CdCl2-type CoCl$_2$ by PBE => largest on-site spin moment 2.455 μ_B; vs expt.: ordered moment = 3.1 μB (rhombohedral, for Co, neutron diffraction)
MgCoO2 (space group Pmn21), (100) surface, 6.6 Å film by PBE+U (remark: not the ground state) => largest on-site spin moment 2.606 μ_B
tetragonal Cl1 Fe1 O3 Sr2 (space group No. 129) by PBE => largest on-site spin moment 3.600 μ_B; vs expt.: ordered moment = 3.93 μB (for Fe, at 4 K, by neutron diffraction, on a powder)
orthorhombic Mn1 Se6 Zn5 (space group No. 25) by PBE => largest on-site spin moment 4.158 μ_B